Calculated properties

According to PET-OMAD-S (machine-learned potential), MgGaAlO4 (Imma) (-1.6% uniaxial strain along [100]) has a volume of 9.9 Å³/atom.
At the DFT-PBE level, chalcopyrite CuGaTe2 (+1.6% biaxial strain in the (001) plane) shows a volume of 28.7 Å³/atom.
At the DFT-PBEsol level, HfN3TiZr (No. 156) shows a density of states within about 0.2 eV of the Fermi level of 0.354 states/eV per atom.
At the DFT-r2SCAN level, AgSbTe2 (No. 131) shows a density of 7.182 g/cm³, a mean distance to the nearest neighbour of 2.972 Å, a lattice constant a of 6.130 Å, a lattice constant c of 11.93 Å and a shortest distance from Ag to another atom of 2.939 Å. Experimentally, AgSbTe2 (Fm-3m) has a density of 7.12 g/cm³ (composition may be Ag19Sb29Te52).
At the PET-OMAD-S (machine-learned potential) level, AsCa2Li2Sb (No. 99) shows a volume of 28.8 Å³/atom.
According to DFT-PBEsol, PbSe (No. 225) (on the lattice of PbS) has a bulk modulus of 82 GPa. As measured, unstrained PbSe (cubic, Fm-3m) has a bulk modulus of 47.7 GPa (from single-crystal elastic constants).
According to MACE-MPA-0 (machine-learned potential), Zn7S4Se3 (R3m) has a formation energy of -0.77 eV/atom.
According to MACE-MPA-0 (machine-learned potential), HfO4Ti (No. 119) (+0.8% biaxial strain in the (001) plane) has a volume of 13.1 Å³/atom.
According to optB88-vdW, W2Mo2SeTe7 (P3m1) (-3% biaxial strain in the (0001) plane, other dimensions held) has a mean electron effective mass of 0.59 m_e.
At the rev-vdW-DF2 level, ZrNCl (R-3m) shows a volume of 17.3 Å³/atom. Experimentally, it has a volume of 17.29 Å³/atom (diffraction).
According to EAM (force field), AlCoNiPt (No. 47) has a bulk modulus of 159 GPa.
According to PET-OMat-S (machine-learned potential), N2SiZn (No. 156) has a lowest optical phonon at the zone centre (negative if imaginary) of 165.6 cm⁻¹.